First-principles data

## zinc-blende InP (F-43m), (110) surface, 10.5 Å film
HSE06@PBE results
calculated band gap: 1.62 eV
observed: bulk InP (sphalerite, F-43m): band gap 1.35 eV (at Γ)

## tetragonal BaNi2As2 (I4/mmm), (101) surface, 3.8 Å film
PBE results
density of states within about 0.2 eV of the Fermi level: 0.426 states/eV per atom

## hexagonal cupric sulfide, neutral Cu_S (5-fold site), 36-site supercell
WC results
density of states within about 0.4 eV of the Fermi level: 0.282 states/eV per atom

## trigonal AlGa₅N₆ (#157), C_N (site 1 of 3), 16.7% C substitution
WC results
remark: doubtful
net spin moment of the cell: 0.068 μB
largest spin moment on one atom: 0.016 μB

## rhombohedral thallium bismuth selenide (#166), neutral Bi_Tl, +1.2% biaxial epitaxial strain on (0001) (ordered-phase indexing), 28-atom simulation cell
HSE06 results
remark: doubtful
net spin moment of the cell: 0.000 μB

## Ac₃La, (111)-oriented slab, ca. 9 Å thick, outermost actinium exchanged for silver
PBEsol results
density of states within about 0.2 eV of the Fermi level: 1.441 states/eV per atom

## (112̄0)-oriented trigonal AlBaSiH surface (#156), film 10.8 angstroms in thickness
PBEsol results
surface energy: 0.92 J/m²

## (010)-oriented monoclinic Ir₅Ru surface (#12), film 4.0 angstroms in thickness
PET-OMat-S (machine-learned potential) results
surface energy: 2.84 J/m²

## monoclinic ZrHfS₂Se₂ (#8), free-standing 2D crystal, thickness of 2 layers
PBE+D3(BJ) results
cleavage energy: 0.43 J/m²

## tetragonal VNbBi₂O₈ (#119)
PBEsol results
hole mass (harmonic mean over directions): 0.690 m_e
shear modulus (Hill average): 34.15 GPa
Young's modulus (Hill average): 93.72 GPa
highest zone-centre vibration of the computed cell: 870.1 cm⁻¹
energy of mixing from BiVO4 and BiNbO4 in the I41/amd structure: 1.987 meV/atom
Poisson's ratio (Hill average): 0.372

## (112̄0)-oriented rhombohedral ordered InP₀.₅Sb₀.₅ surface (#160), film 6.6 angstroms in thickness
PBEsol results
mean distance to the nearest neighbour: 2.604 Å
distance between the film's outermost nuclei: 5.195 Å
shortest distance between two atoms: 2.512 Å

## rock-salt rubidium fluoride (#225), neutral V_F, 32-site supercell
r²SCAN0 results
calculated widest gap near the Fermi level: 6.218 eV
calculated gap between filled and empty levels: 1.710 eV
net spin moment of the cell: 1 μB
largest spin moment on one atom: 0.019 μB
observed: undoped RbF (Fm-3m): band gap 10.3 eV

## wurtzite ZnS (P63mc), (10-10) surface, 13.1 Å film
HSE06@PBE results
ionization energy: 6.79 eV
observed: ZnS (phase not stated): ionisation energy 7.5 eV

## Si2CGe (Pmm2), neutral Ge vacancy, 32-atom cell, from the pure elements
PET-MAD-S 1.6 (machine-learned potential) results
formation energy: 0.34 eV

## (110)-oriented CsCl-type InPd surface, film 6.9 angstroms in thickness
PBEsol results
work function: 4.51 eV

## (112̄0)-oriented hexagonal PtBaSb surface (#187), film 9.1 angstroms in thickness
PBE results
work function: 3.46 eV